rev-vdW-DF2 run on NbWTe4 (P-6m2, #187) finished: unit-cell parameter a = 3.600 Å, lattice constant c = 13.89 Å, ρ_calc = 8.383 g cm⁻³, average nearest-neighbor distance ⟨dNN⟩ = 2.770 Å, minimum first-shell coordination distance d_min of W = 2.748 Å, distance from W to its farthest first-shell neighbor = 2.748 Å
DFT (r2SCAN) run on Bi2Al2As3Br3, sheet (remark: doubtful) finished: electron affinity χ = 4.10 eV
PBE+U run on Ba2FeB2O6 (P21/c, #14) finished: largest local spin magnetic moment μ_spin = 3.740 μB
DFT-LDA run on ordered Hf0.5Zr0.5Cl3 (P312, #149), at p = 3 GPa finished: volume = 20.1 Å^3/atom
DFT (r2SCAN) run on NbMo (Cmmm), +3% biaxial strain in the (100) plane finished: density of states N(E) averaged over approximately EF ± 0.2 eV = 0.704 states/eV per atom, avg. Fermi velocity vF = 6.835 10⁵ m/s, strain energy = 36.28 meV per atom, average in-plane normal stress (+ tensile, − compressive) = 11.32 GPa
DFT (PBE) run on rutile-type vanadium(II) fluoride, biaxial ε∥ = +1%, (001) plane finished: directional harmonic mean hole mass ⟨1/mh*⟩⁻¹ = 3.374 m0, largest local spin magnetic moment μ_spin = 2.700 μB, strain energy = 0.710 meV per atom, average in-plane normal stress (+ tensile, − compressive) = 1.322 GPa
DFT-LDA run on Ni2CN (P4/mmm) finished: volume = 7.9 Å^3/atom
PET-MAD-S 1.6 (machine-learned potential) run on B2NP (R3m, #160) finished: elastic stiffness c44 = 176.6 GPa
PBE+U run on Ba4La2Ni6O13 (Fmmm, #69) finished: unit-cell parameter a = 7.969 Å, b lattice parameter = 8.241 Å, lattice constant c = 23.12 Å
MACE-MPA-0 (machine-learned potential) run on NaCdSb (Pnma), +1.6% biaxial strain in the (001) plane, other dimensions held finished: strain energy = 3.056 meV per atom, average in-plane normal stress (+ tensile, − compressive) = 1.081 GPa
DFT (PBE) run on Na3LiI4 (P-43m) finished: unit-cell parameter a = 6.978 Å, ρ_calc = 2.851 g cm⁻³, average nearest-neighbor distance ⟨dNN⟩ = 2.923 Å
hybrid DFT (HSE06) run on Al2O3 (R-3) finished: calculated bandgap = 7.76 eV [experimental value: Al2O3 (α (sapphire), R-3c): band gap 8.8 eV]
DFT (PBE) run on GaIn2As3 (Cmcm, #63), at p = 6 GPa finished: volume = 20.7 Å^3/atom
DFT (PBEsol) run on Sc5AlIn2N8 (P2, #3), biaxial ε∥ = -1.5%, (001) plane finished: directional harmonic mean hole mass ⟨1/mh*⟩⁻¹ = 0.522 m0, strain energy = 7.921 meV per atom, average in-plane normal stress (+ tensile, − compressive) = -7.492 GPa
PET-MAD-S 1.6 (machine-learned potential) run on Ba2SrPbO (P4/mmm), +3.6% biaxial strain in the (001) plane, other dimensions held (remark: without LO-TO splitting) finished: top zone-centre optical mode = 185 cm⁻¹
SevenNet-l3i5 (machine-learned potential) run on CuAu-ordered AlGaN2 (P-4m2) finished: lowest ω_opt(Γ) (< 0 if imaginary) = 245.2 cm⁻¹
SevenNet-0 (machine-learned potential) run on Ga2Al2SnO8 (C2/m, #12), +2% equibiaxial strain in (001), other strain components zero finished: strain energy = 9.879 meV per atom, average in-plane normal stress (+ tensile, − compressive) = 6.774 GPa
DFT (PBE) run on tantalum disulfide (P63mc, #186) (remark: doubtful) finished: density of states N(E) averaged over approximately EF ± 0.4 eV = 0.616 states/eV per atom
rigid-ion Morse (force field) run on Li2MnO2 (P-3m1, #164), +1% [0001] uniaxial strain (remark: without LO-TO splitting) finished: top zone-centre optical mode = 628 cm⁻¹
rigid-ion Morse (force field) run on Mg2ZnO3 (C2/m), -0.75% biaxial strain in the (001) plane finished: strain energy = 1.196 meV per atom, average in-plane normal stress (+ tensile, − compressive) = -2.749 GPa
DFT (PBE) run on RbLaS2 (R-3m), -2% biaxial strain in the (0001) plane finished: calculated bandgap = 2.57 eV [experimental value: RbLaS2 (R-3m): band gap 3.84 eV (doped, band edge in photoluminescence excitation)]
Stillinger-Weber (force field) run on ordered ZnSe0.5Te0.5 (P-4m2, #115), +1% [110] uniaxial strain finished: strain energy = 0.516 meV per atom, uniaxial stress (tension positive) = 0.652 GPa
DFT (PBEsol) run on Pd2Au (Immm, #71), shear strain of +2.25% between the [100] and [010] directions finished: lowest ω_opt(Γ) (< 0 if imaginary) = 103.9 cm⁻¹
rev-vdW-DF2 run on MgSnZn2O4 (Cm, #8) finished: unit-cell parameter a = 4.933 Å, b lattice parameter = 4.272 Å, lattice constant c = 9.772 Å, ρ_calc = 5.596 g cm⁻³, average nearest-neighbor distance ⟨dNN⟩ = 2.027 Å, interaxial angle β in the conventional cell = 103.2 degrees